Q: What does PET-OMat-S (machine-learned potential) give for tetragonal Ni2Co5Fe9 in P4/mmm?
A: The elastic stiffness coefficient c44 is 115.8 GPa, the Voigt-Reuss-Hill Poisson ratio ν_VRH is 0.339, the polycrystalline P-wave velocity is 5.513 km s⁻¹, the transverse wave speed cT in a polycrystalline solid is 2.723 km s⁻¹ and the Debye temperature (elastic) is 403.1 K.

Task: estimate the SevenNet-l3i5 (machine-learned potential) result for rhombohedral Sn2Li2C3 in R3m.
Answer: elastic stiffness coefficient c44 31.68 GPa

Task: estimate the PET-OMat-S (machine-learned potential) result for rhombohedral Cu4MgS4Se in R3m.
Answer: elastic stiffness coefficient c44 8.84 GPa, Voigt-Reuss-Hill Poisson ratio ν_VRH 0.412, polycrystalline P-wave velocity 4.622 km s⁻¹, transverse wave speed cT in a polycrystalline solid 1.785 km s⁻¹ and Debye temperature (elastic) 224.7 K

Q: What does DFT (LDA) give for tetragonal InYN2 in P4/mmm?
A: The elastic stiffness coefficient c44 is 109.0 GPa.

Task: estimate the PET-MAD-S 1.6 (machine-learned potential) result for SnGeSi4 in P3m1.
Answer: elastic stiffness coefficient c44 37.38 GPa, Voigt-Reuss-Hill Poisson ratio ν_VRH 0.260, Vickers hardness HV from an empirical formula 6.344 GPa, polycrystalline P-wave velocity 5.928 km s⁻¹, transverse wave speed cT in a polycrystalline solid 3.378 km s⁻¹ and Debye temperature (elastic) 394.1 K

Task: estimate the rVV10 result for Pt in Fm-3m.
Answer: elastic stiffness coefficient c44 54.93 GPa
Experiment gives it a C44 of 76.5 GPa (single crystal, 300 K).

Task: estimate the SevenNet-0 (machine-learned potential) result for GaAlNP in P3m1.
Answer: elastic stiffness coefficient c44 29.66 GPa

Q: What does DFT (PBEsol) give for fcc Ir in Fm-3m?
A: The elastic stiffness coefficient c44 is 283.7 GPa, the Voigt-Reuss-Hill Poisson ratio ν_VRH is 0.241, the polycrystalline P-wave velocity is 5.617 km s⁻¹, the transverse wave speed cT in a polycrystalline solid is 3.281 km s⁻¹ and the Debye temperature (elastic) is 448.5 K.
Measurements on Ir (Fm-3m) find a C44 of 262 GPa (fcc), a Poisson's ratio of 0.262 (A1 (fcc)), a longitudinal speed of sound of 5.32 km/s (polycrystal), a transverse speed of sound of 3.29 km/s (polycrystal) and a Debye temperature of 420 K (calorimetric, limit T to 0 K).